Calculated properties

crystal, symmetry, case, theory, remark, result, measured
Mg3Ga2N4 (magnesium gallium nitride), No. 15, -, revTPSS, -, calculated minimum direct energy gap 1.332 eV, -
BaCaTi2O6 (barium calcium titanium oxide), No. 123, uniaxial strain ∥ [110]: -1.6%, DFT (PBE), doubtful, hole effective mass mh* harmonically averaged over directions 1.278 m_e, -
BaSe2SnTe, -, 2D sheet, rev-vdW-DF2, -, DOS near EF (about ±0.2 eV) 1.226 states/eV per atom, -
ordered MgCl1.5Br0.5, No. 187, -, DFT (PBE), -, volume per atom 27.6 Å³ per atom, -
TiTaW2, P-3m1, -1% uniaxial strain along [11-20], DFT (PBE), -, DOS near EF (about ±0.4 eV) 0.991 states/eV per atom, -
LiSbZr2O6, P4/mmm, -, DFT (PBE), doubtful, hole effective mass mh* harmonically averaged over directions 1.675 m_e, -
TaGe (tantalum germanide), No. 216, -, RPBE, -, volume per atom 25.7 Å³ per atom, -
PtNi2, I4/mmm, -, LDA (VWN), -, net magnetization 0.53 μB per atom, -
wurtzite SZn, -, (0001) plane strained biaxially by -2.4%, Stillinger-Weber (force field), -, strain energy per atom 9.975 meV atom⁻¹; mean in-plane stress σ∥ (positive = tensile) -4.023 GPa, -
ordered Ge2.5Si0.5C, No. 160, (0001) plane strained biaxially by +1%, AM05, -, volume per atom 17.3 Å³ per atom, -
AuC2N2Na, No. 148, -, DFT (PBE), doubtful, hole effective mass mh* harmonically averaged over directions 0.511 m_e, -
Mn3Pt, P63/mmc, +1.5% uniaxial strain along [1-100], DFT (PBE), -, calculated bandgap 0.00 eV, "unstrained Mn3Pt (cubic L1_2, Pm-3m): band gap 0 eV (metallic, no gap)"
BaSrZr2O6 (barium strontium zirconium oxide), No. 25, -, DFT (PBEsol), -, calculated bandgap 3.24 eV, -
In2AlAs3, Cm, Cm order, DFT (PBE), doubtful: the gap is so narrow that the bands may be crossed or inverted, calculated bandgap 0.10 eV, -
Ga6InAlN8 (gallium indium aluminum nitride), No. 111, -, HSE06@PBE, -, calculated minimum direct energy gap 2.770 eV, -
Mn2O5Sb2, No. 164, external pressure of 3 GPa, rev-vdW-DF2, "doubtful: the average over energy may be far from the value at the Fermi level itself, and can even change the other way", DOS near EF (about ±0.2 eV) 0.136 states/eV per atom; electron spin polarization in an energy window around EF 57.71 %, -
Bi2Se2Te, -, "2D sheet, isotropic in-plane strain of -1.5%", HSE06@PBE, -, calculated bandgap 1.71 eV, -
HfGeSi, P2, at 8 GPa, DFT (r2SCAN), -, volume per atom 15.9 Å³ per atom, -
Mg2Mn2SSeTe2, No. 99, -, rev-vdW-DF2, not the ground state, DOS near EF (about ±0.2 eV) 0.285 states/eV per atom; electron spin polarization in an energy window around EF -24.88 %; highest spin moment of any atom 4.282 μ_B, -
Al4SSe2Te, No. 156, -, PBE+D3(BJ), -, frequency of the lowest Γ-point optical mode (negative values denote imaginary frequencies) 21.78 cm⁻¹, -
Sc3TaO7 (scandium tantalum oxide), No. 20, -, DFT (PBE), -, hole effective mass mh* harmonically averaged over directions 1.945 m_e, -
hexagonal B2Nb, -, -, DFT (r2SCAN), -, DOS near EF (about ±0.2 eV) 0.330 states/eV per atom; Fermi-surface average of vF 8.406 10⁵ m/s; G_Hill 202.3 GPa; VRH-averaged elastic modulus E 494.1 GPa; C11 602.9 GPa; C12 127.0 GPa, Young's modulus 630 GPa
intermetallic MnCo4Ni3, No. 115, uniaxial strain ∥ [001]: +1%, DFT (LDA), -, net magnetization 1.34 μB per atom, -
Fe3NiSi, P213, +3.6% biaxial strain in the (001) plane, DFT (PBEsol), -, DOS near EF (about ±0.4 eV) 0.931 states/eV per atom; electron spin polarization in an energy window around EF -31.04 %; highest spin moment of any atom 2.249 μ_B; strain energy per atom 26.35 meV atom⁻¹; mean in-plane stress σ∥ (positive = tensile) 10.21 GPa, -